DFT results

At the r2SCAN+SOC level, the (110) surface of MgInSnBi (P4mm) (7.3 Å film) shows a calculated electronic band gap of 0.0 eV.
At the HSE06 level, H6 Li1 Mn1 Rb1 Tl1 (P3m1) shows a calculated electronic band gap of 2.1 eV.
According to PBEsol, L21 NdCu₂In(1 1 0) (t_film = 4.7 Å) has a calculated electronic band gap of 0.0 eV.
At the HSE06 level, Al5 Ba1 Zn2(1 0 0) (Immm) (t_film = 10.6 Å) shows a calculated electronic band gap of 0.0 eV.
According to HSE06+D3(BJ), Bi2 In2 S1 Te5 (P2/m) has a calculated electronic band gap of 0.0 eV.
At the sX-LDA level, Cd1 F4 Rb2(0 0 1) (I4/mmm) (t_film = 20.7 Å) shows a calculated electronic band gap of 6.0 eV.
According to HSE06, RbGdSe2 (R-3m) has a calculated electronic band gap of 2.5 eV.
At the HSE06 level, Ge1 Hf1 O8 Si2(0 1 0) (Cmm2) (t_film = 9.5 Å) shows a calculated electronic band gap of 4.2 eV.
According to DD-PBE0, Li3 O4 Ta1 (Pmn2₁) has a calculated electronic band gap of 8.3 eV. When Li3 O4 Ta1 (alloy, Fm-3m) is measured, the band gap is 4.65 eV.
At the WC level, S2 Se2 Y3(0 0 1) (C2/m) (t_film = 6.8 Å) shows a calculated electronic band gap of 0.0 eV.
At the rVV10 level, a nanosheet of ordered Sn₀.₆Ge₀.₄Se₂ (C2/m) (1L nanosheet) shows a calculated electronic band gap of 0.2 eV.
At the HSE06 level, Ba1 Cl1 N3(0 1 0) (P2₁/m) (t_film = 6.7 Å) shows a calculated electronic band gap of 5.3 eV.
According to HSE12s, Mg2Sc2Ir4B (I4/mmm) has a calculated electronic band gap of 0.0 eV.
According to r2SCAN, a (110) film of Mg2Sc2MnS6 (about 10 Å thick (on the ordered crystal's own axes), with Se for the outermost S) has a calculated electronic band gap of 1.4 eV.
According to HSEsol, a slab model of the (11-20) surface of Al1 Ca1 Cu2 (approx. thickness 10 Å, Ga instead of the outermost Al) has a calculated electronic band gap of 0.0 eV.
According to vdW-DF-cx, Au1 S2 Tl1(1 0 0) (P4/mbm) (t_film = 14.8 Å) has a calculated electronic band gap of 0.2 eV.
At the HSE12 level, Cr1 Ir2(0 0 1) (Cmcm) (t_film = 6.4 Å) shows a calculated electronic band gap of 0.0 eV.
At the HSE06 level, Ag2 Ga1 Ge1 Sr1(1 0 0) (I4mm) (t_film = 4.5 Å) shows a calculated electronic band gap of 0.0 eV.
At the HSE06 level, Ga6 Sn1(1 0 1) (P4/nbm) (t_film = 7.1 Å) shows a calculated electronic band gap of 0.0 eV.
According to r2SCAN, a slab model of the (10-10) surface of Cu2 Mg1 Pd3 (approx. thickness: 7 Å, orientation: {211} (parent cubic basis), substitution: Au for outermost Cu) has a calculated electronic band gap of 0.0 eV.
At the rVV10 level, a nanosheet of B1 Ga1 N1 P1 (C2/m) (1L nanosheet) shows a calculated electronic band gap of 1.5 eV.
At the HISS level, the (110) surface of HfPdCu (I4mm) (9.5 Å film) shows a calculated electronic band gap of 0.0 eV.
According to r2SCAN, a slab model of the (110) surface of Ta2 W1 (approximately 9 Å thick, {611} in cubic notation) has a calculated electronic band gap of 0.0 eV.
According to HSE06, Au1 Bi2 Y1 (P4/nmm) has a calculated electronic band gap of 0.0 eV.
At the r2SCAN level, Cd1 S2 Se1 Te1 Zn3 (Imm2) shows a calculated electronic band gap of 1.0 eV.
At the HSE06 level, F2 H1 Li1(10-10) (R-3m) (t_film = 4.3 Å) shows a calculated electronic band gap of 7.5 eV.
According to PBEsol, P1 Rh1 Ta1(0 0 1) (Pnma) (t_film = 7.1 Å) has a calculated electronic band gap of 0.0 eV. Experimentally, bulk P1 Rh1 Ta1 (C37 (Co2Si type), Pnma) has a band gap of 0 eV (a metal, no gap).
According to r2SCAN, Au1 Cu1 Pd5 Sn1 (Amm2) has a calculated electronic band gap of 0.0 eV.
At the r2SCAN level, Cr1 Ir1(1 0 1) (P4/mmm) (t_film = 4.3 Å) shows a calculated electronic band gap of 0.0 eV.
At the HSE06 level, Cr1 Rh1(1 0 0) (Cmmm) (t_film = 11.4 Å) shows a calculated electronic band gap of 0.0 eV.
According to HSE06, Al2 Sn2 Sr3 (Immm) has a calculated electronic band gap of 0.0 eV.
At the HSE06 level, Hg1 Se1(1 0 0) (Pmmn) (t_film = 8.7 Å) shows a calculated electronic band gap of 1.4 eV. When bulk Hg1 Se1 (F-43m) is measured, the band gap is 0.0 eV (zero-gap material).